Calculated properties

| Crystal | Symmetry | Case | Functional | Remark | Result | expt. |
|---|---|---|---|---|---|---|
| NiAs2O6 | P-31m | (11-20) surface, 9.7 Å film | PBE | - | magnetic moment 0.2 μB/atom | - |
| titanium tantalum silicide (TiTaSi4) | #22 | (110)-oriented surface, 4.1-Å-thick slab | SevenNet-l3i5 (machine-learned potential) | - | E_surf 1.6 J/m² | - |
| (11-20)-oriented delafossite LaCuO2 surface | - | 7.6-Å-thick slab | HSE06 | - | calculated Eg^dir 3.482 eV | - |
| Mo2SSe3 | #8 | 2D sheet, 2 ML | LDA | doubtful | electron affinity (EA) 4.0 eV | - |
| SrPbO3 | Imma | - | SevenNet-0 (machine-learned potential) | - | mean atomic volume 15 Å³ per atom | SrPbO3 (Pnma): volume 14.54 Å³/atom (diffraction) |
| C49 TiSi2 | Cmcm | (001) surface, 8.9 Å film | revPBE | - | average DOS within approximately ±0.2 eV of the Fermi level 0.345 states/eV per atom | - |
| tantalum molybdenum carbide (TaMoC2) | #44 | - | PET-OMAD-S (machine-learned potential) | - | K0 302 GPa | - |
| yttrium iridium silicide (YIr2Si2) | #139 | germanium substituting for silicon (GeSi), 1/10 substitution | PBE | doubtful: it includes the strain energy of another functional's geometry | substitutional energy 0.9 eV | - |
| gallium aluminum phosphide (GaAl2P3) | #119 | - | r2SCAN+D3(BJ) | - | calculated energy gap 2.0 eV | - |
| elemental silicon (Si) | #12 | (001)-oriented surface, 4.7 Å layer with hydrogen surface passivation | PBEsol | - | ionization potential 5.2 eV | - |
| Fe-Ni compound FeNi2 | #139 | - | MACE-MPA-0 (machine-learned potential) | - | formation energy per atom -0.1 eV/atom | - |
| (0001)-oriented corundum-type indium sesquioxide surface | #167 | 9.7-Å-thick slab | LAK | doubtful: it includes the strain energy of another functional's geometry | E_surf 1.5 J/m² | - |
| hafnium cobalt nickel silicide (HfCoNiSi2) | #12 | (010)-oriented surface, 5.5-Å-thick slab | r²SCAN | - | average DOS within approximately ±0.2 eV of the Fermi level 0.898 states/eV per atom | - |
| dilithium peroxide (LiO) | #189 | nitrogen substituting for oxygen (NO) (site 2 of 2), 1/18 substitution | MACE-MPA-0 (machine-learned potential) | - | substitutional energy 2.9 eV | - |
| NiCuAl | P3m1 | (11-20) surface, 4.0 Å film | PET-OMat-S (machine-learned potential) | - | E_surf 1.6 J/m² | - |
| gallium(II) selenide (GaSe) | #194 | (10-10)-oriented surface, 13.1-Å-thick slab | PBEsol | - | average DOS within approximately ±0.2 eV of the Fermi level 0.353 states/eV per atom | - |
| GaAl3SbAs3 | #38 | - | r²SCAN | - | mean atomic volume 24 Å³ per atom | - |
| (100)-oriented GaAl2P2N surface | #44 | 7.2-Å-thick slab | PBE0@PBE | - | ionization potential 6.1 eV | - |
| In3NAs2 | I-4m2 | - | r²SCAN | - | calculated energy gap 0.0 eV | - |
| Co2NiSi6 | P-3m1 | - | PET-OMat-S (machine-learned potential) | - | formation energy per atom -0.4 eV/atom | - |
| bismuth selenide (Bi3Se4) | - | phosphorus substituting for selenium (PSe) (6-fold site) in a sheet, 1/16 substitution | PBE | doubtful | average DOS within approximately ±0.4 eV of the Fermi level 0.285 states/eV per atom | - |
| (0001)-oriented t-tellurium surface | - | 13.9-Å-thick slab | LAK | - | electron work function 4.5 eV | Te (P3121): work function 4.95 eV |
| niobium aluminum nitride (NbAlN2) | #164 | (11-20)-oriented surface, 5.8-Å-thick slab | r²SCAN | doubtful: it includes the strain energy of another functional's geometry | E_surf 2.4 J/m² | - |
| TaNbN2 | P-6m2 | (11-20) surface, 5.9 Å film | r2SCAN+SOC | doubtful | density of states at the Fermi level 0.586 states/eV per atom | - |
| B6P5As | Cm | Si substituting for P (site 5 of 5), 20% Si | r2SCAN+rVV10 | - | calculated largest eigenvalue gap in the neighborhood of the Fermi level 0.571 eV; calculated occupied-unoccupied gap 0.000 eV | - |
| (100)-oriented γ-TiCu surface | - | 9.4-Å-thick slab | PBEsol | doubtful: it includes the strain energy of another functional's geometry | E_surf 2.3 J/m² | - |
| Ti3Co3SiGe2 | P-6 | - | SCAN | - | magnetic moment 0.2 μB/atom | - |
| nickel chromium telluride (NiCr2Te4) | #12 | (001)-oriented surface, 11.9-Å-thick slab | PBE | - | E_surf 0.8 J/m² | - |
| Cd2AsBr | #156 | neutral missing bromine atom (VBr), 36-atom supercell, referenced to the pure elements | PBEsol | - | formation energy 2.5 eV | - |
| Nb-Mo compound NbMo2 | #69 | - | PBE | - | average DOS within approximately ±0.2 eV of the Fermi level 0.538 states/eV per atom; mean Fermi velocity ⟨vF⟩ 7.783 10⁵ m/s; Voigt–Reuss–Hill shear modulus 96.99 GPa; Young's modulus (Voigt–Reuss–Hill average) 255.1 GPa; Poisson's ratio (Voigt–Reuss–Hill average) 0.315; longitudinal wave speed cL in a polycrystal 6.127 km/s | - |
| tungsten molybdenum vanadium sulfide (W2MoVS8) | #25 | rhenium substituting for tungsten (Re_W) (site 1 of 2), 1/4 substitution | PBE+D3(BJ) | - | lattice parameter a 3.137 angstrom; length of lattice vector b 11.73 angstrom; c-axis lattice parameter 5.439 angstrom; average distance from the dopant site to its 6 nearest neighbors 2.395 angstrom; volumetric strain based on volume per atom -2.049 % | - |
| chalcopyrite AgGaSe2 | I-42d | - | PBEsol | doubtful: it includes the strain energy of another functional's geometry | formation energy per atom -0.4 eV/atom | formation enthalpy -239.4 kJ/mol (298 K, EMF) |